At the DFT-r2SCAN level, YAl2Si2 (P-3m1, No. 164) shows a net spin moment of 0.00 Bohr magnetons per atom.
According to r2SCAN+rVV10, SiTe (silicon monotelluride) (Cmc21, No. 36) has a net spin moment of 0.00 Bohr magnetons per atom.
Experimentally, AlP (F-43m) has a bulk modulus of 95 GPa. According to r2SCAN+rVV10, 2H-aluminium phosphide has a bulk modulus of 92 GPa.
According to r2SCAN+rVV10, MoSbO5 (Cc, No. 9) has a ρ_calc of 5.81 g/cm3, an energy relative to competing phases of 31 meV atom⁻¹, a cohesion energy of 5.13 eV atom⁻¹ and a DOS at the Fermi level of 0.08 per eV per atom.
At the DFT-r2SCAN level, Lu4Zr2MnCo9Si2 (P-3m1, No. 164) shows a volume per atom of 14.5 Å3/atom.
At the DFT-HSE06 level, La4BeAl2SiO12 (I4/mmm, No. 139) shows a HSE06 Young's modulus of 333 GPa, a HSE06 shear modulus G of 135 GPa and a K of 211 GPa.
At the rev-vdW-DF2 level, BiTaCl8 (C2/c, No. 15) shows a ρ_calc of 3.58 g/cm3 and an energy relative to competing phases of 65 meV atom⁻¹.
At the DFT-r2SCAN level, Mn2ZnSb2 (Amm2, No. 38) shows a volume per atom of 20.9 Å3/atom.
At the DFT-r2SCAN level, Cu2MgSiSe4 (I-4, No. 82) shows a heat of formation of -0.63 eV atom⁻¹.
At the DFT-r2SCAN level, V2GaSn (Cmmm, No. 65) shows a ρ_calc of 6.39 g/cm3, an energy relative to competing phases of 109 meV atom⁻¹, a cohesion energy of 3.97 eV atom⁻¹ and a DOS at the Fermi level of 0.37 per eV per atom.
At the r2SCAN+rVV10 level, Fr2KSb (F-43m) shows a modulus of rigidity of 6 GPa and a Young's modulus of elasticity of 16 GPa.
When HfMnP (Pnma) is measured, the saturation moment per atom is 0.6667 μB (orthorhombic TiNiSi-type, 2 K, magnetometry). According to DFT-r2SCAN, HfMnP (Pnma, No. 62) has a largest local moment of 2.35 μ_B, a μ_0M of 0.56 T, an absolute spin polarisation at the Fermi level of 48 % and a ferromagnetic stabilization energy relative to the lowest competing magnetic order of 14 meV per magnetic atom.
At the DFT-r2SCAN level, Mn5SiO12 (Cmmm) shows a spin-spiral rotation angle per unit length of 352 ° per nm, a spin-spiral period of 10 Å and a deviation from collinearity of the nearest mutually rotated spins in the spin spiral of 81 degrees.
At the DFT-r2SCAN level, HfNbMn4 (R3m, No. 160) shows a heat of formation of -0.07 eV atom⁻¹.
At the DFT-PBEsol level, Nb8Co4C9 (C2/m, No. 12) shows a volume per atom of 11.0 Å3/atom.
At the DFT-r2SCAN level, W3Ge2 (P63/mmc, No. 194) shows a net spin moment of 0.00 Bohr magnetons per atom.